CaCd$_{2}$Po$_{4}$Zn (space group I-42m) was studied in r2SCAN+rVV10, where its average volume per atom equals 38.0 Å³ per atom.

Within r2SCAN+U, Cl$_{5}$CoMo (space group C2/m) is found to have an average volume per atom of 24.4 Å³ per atom.

NaAgGa2O4 (space group I-4) was studied in r2SCAN+rVV10, where its average volume per atom equals 13.1 Å³ per atom.

Within r2SCAN meta-GGA, B$_{2}$Ba$_{2}$IrPt$_{2}$ (space group C2/m) is found to have an average volume per atom of 18.4 Å³ per atom.

Within r2SCAN meta-GGA, CaMn2N2 (space group Imm2) is found to have an average volume per atom of 14.8 Å³ per atom.

Within r2SCAN meta-GGA, BaGeO$_{6}$Os (space group P312) is found to have an average volume per atom of 14.6 Å³ per atom.

Within r2SCAN meta-GGA, Cd$_{2}$GdPt$_{4}$ (space group I4/mmm) is found to have an average volume per atom of 18.5 Å³ per atom.

Ca$_{2}$H$_{7}$La (space group Immm) was studied in r2SCAN meta-GGA, where its average volume per atom equals 12.4 Å³ per atom.

Within r2SCAN meta-GGA, CsAlCl4 (space group Pnma) is found to have an average volume per atom of 32.8 Å³ per atom. In the lab, CsAlCl4 (Pnma) shows a volume of 32.35 Å³/atom (diffraction).

Within r2SCAN meta-GGA, F$_{6}$Hg$_{2}$Sn (space group C2/m) is found to have an average volume per atom of 17.4 Å³ per atom.

Within r2SCAN meta-GGA, GeK$_{3}$LiO$_{4}$ (space group C2) is found to have an average volume per atom of 16.6 Å³ per atom.

Within GGA-PBE, HfPt$_{6}$Sn (space group Fm-3m) is found to have an average volume per atom of 16.6 Å³ per atom.

Co$_{2}$Ni$_{2}$P (space group P4/nmm) was studied in r2SCAN meta-GGA, where its average volume per atom equals 11.2 Å³ per atom.

EuNi$_{2}$Pt$_{3}$ (space group P6/mmm) was studied in r2SCAN meta-GGA, where its average volume per atom equals 16.7 Å³ per atom.

Within r2SCAN meta-GGA, Zr2Ta3B14 (space group Amm2) is found to have an average volume per atom of 9.0 Å³ per atom.

Within r2SCAN meta-GGA, Be$_{18}$Co$_{2}$Mo$_{3}$ (space group Fd-3m) is found to have an average volume per atom of 9.4 Å³ per atom.

Within r2SCAN meta-GGA, Ba$_{2}$BiLaO$_{6}$ (space group C2/m) is found to have an average volume per atom of 17.1 Å³ per atom.

O$_{2}$Ti (space group I-42d) was studied in r2SCAN meta-GGA, where its average volume per atom equals 12.1 Å³ per atom. In experiments on O2Ti (P42/mnm), the volume is 10.38 Å³/atom (diffraction).

BaZr6S8 (space group R-3) was studied in GGA-PBE, where its average volume per atom equals 24.3 Å³ per atom.

Within optB86b-vdW, K$_{2}$PtTe$_{2}$ (space group Immm) is found to have an average volume per atom of 31.9 Å³ per atom.

Within GGA-PBE, AsLaLi (space group P6$_{3}$/mmc) is found to have an average volume per atom of 22.4 Å³ per atom.

Within GGA-PBE, In$_{6}$Pt$_{2}$Rh$_{3}$ (space group P4/mmm) is found to have an average volume per atom of 18.7 Å³ per atom.

CoF$_{4}$Rb (space group P-62m) was studied in r2SCAN+U, where its average volume per atom equals 15.7 Å³ per atom.

Within r2SCAN meta-GGA, ZrPd2Zn (space group I4/mmm) (no spin) is found to have an average volume per atom of 16.1 Å³ per atom.

Within r2SCAN meta-GGA, AlK$_{3}$P$_{2}$ (space group Ibam) is found to have an average volume per atom of 28.9 Å³ per atom. In the lab, AlK3P2 (P-1) shows a volume of 29.67 Å³/atom (diffraction).

Within r2SCAN meta-GGA, CaMgSi (space group Pnma) is found to have an average volume per atom of 26.2 Å³ per atom. Measurements on CaMgSi (Pnma) find a volume of 22.68 Å³/atom (100 K, diffraction).

Within r2SCAN meta-GGA, alpha-AlNaO$_{2}$ is found to have an average volume per atom of 9.4 Å³ per atom.

CrNbO2 (space group P-6m2) was studied in r2SCAN meta-GGA, where its average volume per atom equals 12.2 Å³ per atom.

Fe$_{2}$LaSi$_{2}$ (space group I4/mmm) (NM calculation) was studied in r2SCAN meta-GGA, where its average volume per atom equals 16.3 Å³ per atom.

Within GGA-PBE, ScCo (space group Pm-3m) is found to have an average volume per atom of 15.2 Å³ per atom. Measurements on it find a volume of 15.55 Å³/atom (diffraction).

AuBr$_{6}$CuNa$_{2}$ (space group Cm) was studied in r2SCAN+rVV10, where its average volume per atom equals 29.4 Å³ per atom.

Li$_{7}$O$_{6}$Ru (space group R3) was studied in r2SCAN meta-GGA, where its average volume per atom equals 8.9 Å³ per atom.